Computed values

r²SCAN predicts that Nb<sub>6</sub>MoCr (space group I4/mmm) has a magnetic moment per atom of 0.14 μ_B/atom.
r²SCAN gives TiFePd<sub>6</sub> (space group P4/mmm) a magnetic moment per atom of 0.58 μ_B/atom.
r²SCAN gives CrRu (space group P6<sub>3</sub>/mmc) a magnetic moment per atom of 0.00 μ_B/atom.
r²SCAN predicts that Y3Ga3Si (space group Imm2) has a magnetic moment per atom of 0.10 μ_B/atom.
r²SCAN predicts that FeRh<sub>5</sub>Pd<sub>2</sub> (space group I4/mmm) has a magnetic moment per atom of 0.68 μ_B/atom.
r²SCAN gives Li<sub>2</sub>PuF<sub>8</sub> (space group C2/m) a magnetic moment per atom of 0.18 μ_B/atom.
r2SCAN+U gives MnSc<sub>2</sub>NpO<sub>8</sub> (space group Cmmm) a magnetic moment per atom of 0.00 μ_B/atom.
r²SCAN gives Tl<sub>2</sub>BaNp<sub>3</sub>O<sub>12</sub> (space group R-3m) a magnetic moment per atom of 0.06 μ_B/atom.
r2SCAN+U gives Ca<sub>2</sub>MnIrO<sub>6</sub> (space group P2<sub>1</sub>/c) a magnetic moment per atom of 0.20 μ_B/atom.
r2SCAN+U predicts that CrF<sub>3</sub> (space group P4/mbm) has a magnetic moment per atom of 0.00 μ_B/atom.
r²SCAN gives CaCo<sub>12</sub>B<sub>6</sub> (space group R-3m) a magnetic moment per atom of 0.55 μ_B/atom.
r²SCAN gives CaCr4S8 (space group R-3m) a magnetic moment per atom of 0.77 μ_B/atom.
r²SCAN gives VMnRh<sub>2</sub> (space group P4/mmm) a magnetic moment per atom of 0.64 μ_B/atom.
r²SCAN gives Ce<sub>2</sub>O<sub>2</sub>Te (space group I4/mmm) a magnetic moment per atom of 0.40 μ_B/atom.
r2SCAN+U predicts that CaFeZrNbO7 (space group Cc) has a magnetic moment per atom of 0.00 μ_B/atom.
r²SCAN gives Fe<sub>3</sub>Pt (space group I4/mmm) a magnetic moment per atom of 2.33 μ_B/atom. Measurements on Fe0.75Pt0.25 (Pm-3m) find a saturation moment per atom of 2.15 μB.